Simulation summary

According to r²SCAN, Al$_4$SiC$_2$ in P3 has a mean atomic volume of 13 Å³ per atom.
At the r²SCAN level, BP in Pa-3 shows a total magnetic moment per atom of 0.0 Bohr magnetons per atom.
At the r²SCAN+rVV10 level, aluminium vanadate in P3$_1$21 shows a formation enthalpy of -2.8 eV atom⁻¹.
At the HSE06 level, SnAgBr$_3$ in R3c shows a calculated electronic band gap of 3.0 eV.
At the r²SCAN+rVV10 level, Bi$_3$Ni$_3$Ti$_2$ in P$\bar{3}$1m shows a formation enthalpy of -0.2 eV atom⁻¹.
According to r²SCAN, BaBe3O4 in P-62c has a shear modulus of elasticity of 82 GPa and a Young's modulus of 207 GPa.
According to HSE06, MnCa$_2$BaPHF$_4$ in R3m has a mean atomic volume of 17 Å³ per atom.
According to r²SCAN+U, Fe$_{22}$Zn$_7$O$_{40}$ in Cm has a ρ of 5.15 g cm⁻³ and a formation energy with respect to competing phases of 43 meV/atom.
According to r²SCAN+rVV10, GeS2 in P42/nmc has a formation enthalpy of -0.4 eV atom⁻¹. In the lab, GeS2 (P21/c) shows a formation enthalpy of -125 kJ/mol (at 298 K, by fluorine bomb calorimetry).
According to HSE06 fit to orders, FeO2 in P42/mnm (transition: Néel) has a Néel temperature in the mean-field approximation from a fit to HSE06 energies of magnetic configurations of 604 K, a paramagnetic Curie temperature θ$_p$ by energy-mapping analysis with HSE06 of -502 K, a magnon bandwidth W from a fit to HSE06 energies of magnetic configurations of 79 meV and a magnon velocity from HSE06 energy mapping of 31.2 km s⁻¹.
At the r²SCAN+U level, VAl$_2$O$_4$ in Imma shows a bulk modulus B$_0$ of 216 GPa.
According to r²SCAN, LiRbSe in P4/nmm has a mean atomic volume of 27 Å³ per atom.